{"compound": "InGaSbBi", "space_group": "R3m", "system": "(11-20) surface, 4.5 Å film", "method": "PET-OMat-S (machine-learned potential)", "surface energy γ [J m⁻²]": 0.2}
{"compound": "ordered W0.5Mo0.5Si2", "space_group": "No. 59", "system": "(010) face, 15.7 Å thick layer", "method": "DFT-PBE", "surface energy γ [J m⁻²]": 2.4}
{"compound": "rock-salt NaF", "space_group": "Fm-3m", "system": "Li substituting for Na, 1 in 16", "method": "HSE06@PBE", "calculated maximum bandgap in the neighbourhood of the Fermi energy [eV]": 8.517, "calculated HOMO-LUMO gap [eV]": 8.517, "experiment": "undoped NaF (NaCl structure, Fm-3m): band gap 11.6 eV"}
{"compound": "HfZrP2Cl2", "space_group": "No. 6", "system": "freestanding sheet, 2 layers thick", "method": "DFT-PBE", "remark": "doubtful", "electron effective mass [m_e]": 4.67}
{"compound": "ordered Hf0.5Zr0.5O2", "space_group": "No. 7", "method": "RPBE", "calculated VBM–CBM gap [eV]": 4.0}
{"compound": "Rh2CoNi2Al5", "space_group": "No. 12", "method": "PW91", "electronic density of states near the Fermi level (within about 0.2 eV) [states/eV per atom]": 0.464}
{"compound": "CdMgTe2", "space_group": "P3m1", "system": "Sb substituting for Te (next to 3 Cd and 1 Mg), under +1.6% of biaxial strain in the (0001) plane, 1 in 18", "method": "HSE06+D3(BJ)", "calculated maximum bandgap in the neighbourhood of the Fermi energy [eV]": 1.542, "calculated HOMO-LUMO gap [eV]": 0.204, "total spin moment ms of the cell [Bohr magnetons]": 1, "max. atomic spin moment ms [Bohr magnetons]": 0.208}
{"compound": "cubic BP", "system": "(110) face, 16.1 Å thick layer", "method": "DFT-PBE", "conduction band minimum below the vacuum level [eV]": 5.1}
{"compound": "PbLa2TiO6", "space_group": "No. 148", "system": "Sb incorporated on the Ti sublattice (SbTi), 1-in-4 replacement", "method": "DFT-PBE", "calculated maximum bandgap in the neighbourhood of the Fermi energy [eV]": 2.046, "calculated HOMO-LUMO gap [eV]": 0.000}
{"compound": "PtPd2Hg", "space_group": "No. 12", "method": "vdW-DF-C09", "calculated VBM–CBM gap [eV]": 0.0}
{"compound": "willemite-II Si3N4", "system": "C incorporated on the N sublattice (CN), 1-in-16 replacement", "method": "HSE06@PBE", "calculated maximum bandgap in the neighbourhood of the Fermi energy [eV]": 2.400, "calculated HOMO-LUMO gap [eV]": 2.256, "total spin moment ms of the cell [Bohr magnetons]": 1, "max. atomic spin moment ms [Bohr magnetons]": 0.221, "experiment": "undoped Si3N4 (amorphous): band gap 5.0 eV (stoichiometric)"}
{"compound": "Sr2CuO3", "space_group": "No. 71", "method": "DFT-PBE", "unit-cell edge length a [Å]": 3.552, "cell parameter along the b axis [Å]": 3.976, "unit cell dimension c [Å]": 12.71, "mass per unit volume [g/cm3]": 5.307, "average nearest-neighbour interatomic distance [Å]": 2.156, "minimum atomic pair distance r_min [Å]": 1.967, "experiment": "a = 12.709, b = 3.914, c = 3.499 Å (orthorhombic, linear Cu-O chains, powder X-ray diffraction, on the paper's own axes)"}
{"compound": "AlGaO3", "space_group": "No. 161", "system": "(11-20) face, 4.9 Å thick layer", "method": "SevenNet-l3i5 (machine-learned potential)", "surface energy γ [J m⁻²]": 1.4}
{"compound": "CoNiAl2", "system": "(110) film, about 8 Å thick, with In for the outermost Al", "method": "BLYP", "electronic density of states near the Fermi level (within about 0.2 eV) [states/eV per atom]": 0.588}
{"compound": "Zr", "system": "film, in (0001) orientation,, thickness of about 8 Å, with substitution of the outermost Zr by Ta", "method": "PBE+SOC", "electronic density of states near the Fermi level (within about 0.2 eV) [states/eV per atom]": 1.611}
{"compound": "FeCo2Ni", "space_group": "P4/mmm", "method": "DFT-PBEsol", "compression modulus [GPa]": 232}
{"compound": "ordered W0.5Mo0.5Te2", "space_group": "No. 6", "method": "vdW-DF-C09", "electronic density of states near the Fermi level (within about 0.4 eV) [states/eV per atom]": 0.333}
{"compound": "BaAg2S2", "space_group": "P-3m1", "system": "(10-11) surface, 13.5 Å film", "method": "DFT-r2SCAN", "conduction band minimum below the vacuum level [eV]": 3.7}
{"compound": "TiAu4", "space_group": "No. 87", "system": "(110) face, 4.6 Å thick layer", "method": "WC", "remark": "doubtful: it includes the strain energy of another functional's geometry", "surface energy γ [J m⁻²]": 1.4}
{"compound": "fcc Ti", "system": "(110) face, 11.5 Å thick layer", "method": "DFT-r2SCAN", "WF [eV]": 3.3, "experiment": "Ti (P63/mmc): work function 4.1 eV (approximate value, photoelectric threshold)"}
{"compound": "NiAg2Al3", "space_group": "No. 123", "method": "DFT-PBE", "formation energy [eV atom⁻¹]": -0.2}
{"compound": "Bi4O4Br3Cl", "space_group": "No. 107", "method": "PBE+D3(BJ)", "compression modulus [GPa]": 42}
{"compound": "In3Ga2Al3N8", "space_group": "No. 156", "method": "DFT-PBEsol", "calculated maximum bandgap in the neighbourhood of the Fermi energy [eV]": 0.377, "calculated HOMO-LUMO gap [eV]": 0.377}
{"compound": "Be2SiGeAs4", "space_group": "No. 82", "system": "neutral vacant As site (VAs), supercell of 32 atoms", "method": "DFT-r2SCAN", "remark": "doubtful", "total spin moment ms of the cell [Bohr magnetons]": 0.984}
{"compound": "Li5PCl2", "space_group": "No. 10", "method": "MACE-MPA-0 (machine-learned potential)", "formation energy [eV atom⁻¹]": -1.2}
{"compound": "ordered Hf0.5Ti0.5O2", "space_group": "No. 5", "system": "(100) face, 4.9 Å thick layer", "method": "DFT-PBEsol", "conduction band minimum below the vacuum level [eV]": 4.2}
{"compound": "Ru2Al3", "space_group": "No. 139", "system": "Sn incorporated on the Al sublattice (SnAl) (next to 6 Al and 8 Ru), 1-in-15 replacement", "method": "DFT-PBE", "unit-cell edge length a [Å]": 3.119, "unit cell dimension c [Å]": 14.47, "average distance from the dopant site to its 14 nearest neighbors [Å]": 2.866, "change in cell volume per atom [%]": 1.928}
{"compound": "HfGeO4", "space_group": "No. 65", "method": "DFT-HSE06", "calculated VBM–CBM gap [eV]": 3.4}
{"compound": "HgZnSeTe", "space_group": "No. 160", "method": "WC", "calculated HOMO-LUMO gap [eV]": 0.000}
{"compound": "Li4CaPbTa4O14", "space_group": "Cmmm", "method": "DFT-PBE", "remark": "doubtful: it includes the strain energy of another functional's geometry", "mixing energy relative to Li2PbTa2O7 and Li2CaTa2O7 in the I4/mmm structure [meV/atom]": 2.480}
{"compound": "Nb4CrN5", "space_group": "No. 139", "system": "(001) face, 11.0 Å thick layer", "method": "HSE03", "remark": "not the ground state", "max. atomic spin moment ms [Bohr magnetons]": 2.576}
{"compound": "Hf2SnSe6", "space_group": "P-3m1", "system": "As substituting for Se (site 1 of 3), 1 in 24", "method": "PBE+D3(BJ)", "remark": "doubtful", "total spin moment ms of the cell [Bohr magnetons]": 0.329, "max. atomic spin moment ms [Bohr magnetons]": 0.046}